With HSE06 hybrid DFT, we obtain for SnPo [F-43m] an average volume per atom of 48.6 Å3/atom.

Calculations on ZnC4H4SeS3 [P1, No. 1] with r2SCAN meta-GGA yield an average volume per atom of 17.3 Å3/atom.

With r2SCAN meta-GGA, we obtain for Heusler InPd2Zr an average volume per atom of 17.8 Å3/atom.

With r2SCAN+D4, we obtain for Zn4Cd3Se7 [R3m, No. 160] (+2% biaxial strain parallel to (0001)) an average volume per atom of 25.6 Å3/atom.

With PET-OMat-S (machine-learned potential), we obtain for Al2SrC2 [P-3m1, No. 164] (+0.5% biaxial strain parallel to (0001)) an average volume per atom of 14.5 Å3/atom.

Calculations on ZrSrN2 [R-3m, No. 166] with DFT-LDA yield an average volume per atom of 13.9 Å3/atom.

With HSE06 hybrid DFT, we obtain for MnPdLaGe2 [I-4m2, No. 119] an average volume per atom of 19.7 Å3/atom.

Calculations on Nb3Ta3As3SbP2 [C2, No. 5] with DFT (PBEsol) yield an average volume per atom of 17.2 Å3/atom.

Calculations on AlVZr2N2 [Imm2, No. 44] with DFT (PBEsol) yield an average volume per atom of 13.6 Å3/atom.

When unstrained PdTi2 (I4/mmm) is measured, the volume is 16.00 Å³/atom (diffraction). With DFT-LDA, we obtain for MoSi2-type PdTi2 [I4/mmm, No. 139] (+1.5% biaxial strain parallel to (110)) an average volume per atom of 15.4 Å3/atom.

Calculations on Al2WMoV8 [I4/mmm, No. 139] with PET-OMat-S (machine-learned potential) yield an average volume per atom of 14.2 Å3/atom.

With TM, we obtain for ScAgCd2 [Fm-3m] (-0.8% biaxial strain in the (111) plane) an average volume per atom of 19.0 Å3/atom.

With mBEEF, we obtain for ordered MgTe0.25Se0.75 [Pm-3m, No. 221] an average volume per atom of 21.8 Å3/atom.

With DFT-LDA, we obtain for AuAg3TeSe [R3, No. 146] an average volume per atom of 22.3 Å3/atom.

Calculations on Pt2PdZn4 [I4/mmm] with r2SCAN+SOC yield an average volume per atom of 15.4 Å3/atom.

Experimentally, unstrained PbHfO3 (Pbam) has a volume of 14.10 Å³/atom (100 K, diffraction). Calculations on PbHfO3 [R3m] (-1.5% biaxial strain in the (0001) plane) with PET-OMat-S+D3(BJ) (machine-learned potential) yield an average volume per atom of 14.1 Å3/atom.

Calculations on In2Al5As4Bi3 [R3m, No. 160] (under uniaxial strain of +0.8% in the [1-100] direction) with r2SCAN meta-GGA yield an average volume per atom of 28.4 Å3/atom.

With HSE06 hybrid DFT, we obtain for GaHf2C [P63/mmc, No. 194] an average volume per atom of 16.3 Å3/atom.

Calculations on Sn2As2Te5 [P-3m1, No. 164] (+1% biaxial strain parallel to (0001)) with DFT-LDA yield an average volume per atom of 28.8 Å3/atom.

In the lab, unstrained Ir (Fm-3m) shows a volume of 14.15 Å³/atom (diffraction). Calculations on hcp iridium (+2.4% biaxial strain parallel to (11-20)) with DFT (PBEsol) yield an average volume per atom of 14.6 Å3/atom.

Calculations on ordered Sc0.5Al0.5N [P4/nmm, No. 129] with PET-OMAD-S (machine-learned potential) yield an average volume per atom of 9.9 Å3/atom.

With r2SCAN+SOC, we obtain for AuLaSeTe [R-3m, No. 166] an average volume per atom of 30.5 Å3/atom.

When CdO (Fm-3m) is measured, the volume is 12.94 Å³/atom (diffraction). Calculations on CdO [Pm-3m] with SevenNet-0 (machine-learned potential) yield an average volume per atom of 12.5 Å3/atom.

Calculations on CoCu2Ba2O2S2 [I4/mmm, No. 139] with r2SCAN meta-GGA yield an average volume per atom of 17.3 Å3/atom.

With r2SCAN+D3(BJ), we obtain for TiPtS2Se2 [P-3m1] an average volume per atom of 20.6 Å3/atom.

With r2SCAN+rVV10, we obtain for VTiGe [P4/nmm, No. 129] an average volume per atom of 14.9 Å3/atom.

Calculations on InGaTe2 [P4/mmm] (at 3 GPa) with MACE-MPA-0 (machine-learned potential) yield an average volume per atom of 26.9 Å3/atom.

Calculations on Au3Zr [P63/mmc, No. 194] with DFT (PBEsol) yield an average volume per atom of 18.0 Å3/atom.

Calculations on BaNaSeF [P4/nmm, No. 129] with optB88-vdW yield an average volume per atom of 24.4 Å3/atom.

With PET-OMat-S+D3(BJ) (machine-learned potential), we obtain for PtSnHfSe6 [R3, No. 146] (-2.4% biaxial strain parallel to (0001)) an average volume per atom of 23.2 Å3/atom.

Calculations on CaMnCr4Se8 [F-43m] with HISS yield an average volume per atom of 23.0 Å3/atom.

Calculations on Bi4In4CdS [R3m, No. 160] with PET-OMAD-S (machine-learned potential) yield an average volume per atom of 35.3 Å3/atom.